Lattice constant a: theory against experiment

### LiRuSn4 (I4/mcm)
| source | value | notes |
|---|---|---|
| DFT-PBE | 6.714 Å | calculated |
| lab | 6.626 Å | diffraction |

### MnPt2Ga (Fm-3m)
| source | value | notes |
|---|---|---|
| DFT-PBEsol | 6.134 Å | calculated |
| DFT-r2SCAN | 6.189 Å | calculated |
| lab | 6.16 Å | L21, 298 K |

### Rb2ReCl6 (Fm-3m)
| source | value | notes |
|---|---|---|
| DFT-r2SCAN | 10.02 Å | calculated |
| lab | 9.974 Å | 290 K, powder X-ray diffraction |

### SrCo2Ge2 (I4/mmm)
| source | value | notes |
|---|---|---|
| DFT-PBEsol | 3.975 Å | calculated |
| DFT-r2SCAN | 3.987 Å | calculated |
| lab | 4.071 Å | powder XRD |
| lab | 4.08 Å | - |
| lab | 4.075 Å | polycrystal, powder X-ray diffraction |